When Li2AuI3 (lithium gold iodide) [P-42_1m] is calculated with HSE06 hybrid DFT, the computed minimum vertical gap between the valence and conduction bands is 3.50 eV and the computed band gap including spin-orbit coupling is 3.24 eV.
We ran r2SCAN+rVV10 on Y3Zn11 intermetallic [Immm] and found that its formation energy per atom is -0.38 eV per atom.
When Sc2Bi intermetallic [I4/mmm] is calculated with DFT (PBE), the formation energy per atom is -0.52 eV per atom.
When Pd3PbBiS2 (palladium lead bismuth sulfide) [R-3m] is calculated with phonons alone in PBEsol, at 300 K, the electron MFP at 300 K is 5.2 nm.
We ran r2SCAN meta-GGA on Tl2SrCl4 (thallium strontium chloride) [I4/mmm] and found that its high-frequency dielectric constant is 3.71, its lowest Γ-point optical vibrational wavenumber is 39 1/cm and its frequency of the highest optical mode at the Γ point (LO–TO splitting included) is 199 1/cm.
We ran PBEsol, from the optical spectrum on C1 Hf2 N3 Zr2 [R-3m] (wavelength: 800, thickness: 10) and found that its Drude plasma frequency is 6.99 eV.
When CuSe (copper selenide) [F-43m] is calculated with DFT (PBE), the atomic volume is 20.8 Å^3/atom. In experiments on CuSe (P63/mmc), the volume is 19.31 Å³/atom (diffraction).
We ran r2SCAN+rVV10 on Ba6 Cl1 F2 N3 [P-3m1] and found that its maximum Brillouin figure of merit n⁷p²/(ρv) is 803 10⁻⁹ m² s/kg, its pressure derivative of the average refractive index (dn/dP) is 9.82 10⁻³ per GPa, its stress-optical constant C_max is 36.57 per TPa and its highest AO figure of merit for longitudinal acoustic waves is 24.2 10⁻¹⁵ s³/kg.
When LiAlF4 (lithium aluminum fluoride) [Cmc2_1] is calculated with r2SCAN meta-GGA, the density ρ is 2.81 g/cm3, the energy relative to competing phases is 53 meV per atom and the cohesive energy is 5.05 eV per atom.
When RuBi4I2 (ruthenium bismuth iodide) [I4/m] is calculated with r2SCAN+rVV10, the DOS effective mass of electrons mde is 2.28 m_e, the minimum directional electron effective mass is 0.65 m_e, the m*e along the heaviest axis is 0.77 m_e, the energy of the next band above the CBM at the same k-point, relative to the CBM is 0.09 eV, the hole DOS mass is 7.51 m_e and the minimum eigenvalue of the hole effective-mass tensor is 1.17 m_e.
We ran HSE06 hybrid DFT on CaSn2N2 (calcium tin nitride) [P-3m1] and found that its computed minimum vertical gap between the valence and conduction bands is 2.20 eV, its density ρ is 5.62 g/cm3 and its energy relative to competing phases is 96 meV per atom.
When Sc3IrC4 (scandium iridium carbide) [Immm] is calculated with r2SCAN meta-GGA, the atomic volume is 11.6 Å^3/atom. In experiments on Sc3IrC4 (C2/m), the volume is 11.57 Å³/atom (diffraction).
We ran r2SCAN meta-GGA on SrPt2Ga2 [P4/nmm] and found that its density ρ is 10.37 g/cm3, its energy relative to competing phases is -27 meV per atom, its cohesive energy is 4.70 eV per atom and its total density of states (TDOS) at EF is 0.51 per eV per atom.
We ran r2SCAN, of the electrons alone, at long wavelengths on LuCuTe2 (lutetium copper telluride) [P2/m] and found that its n_max − n_min is 0.101 and its refraction index is 3.302.
When YAuSn intermetallic [P6_3mc] is calculated with r2SCAN meta-GGA, the ρ(300 K) is 49.7 μΩ-cm.
We ran r2SCAN+rVV10 on NHF6 [R3m] and found that its magnetization M is 0.00 μB/atom.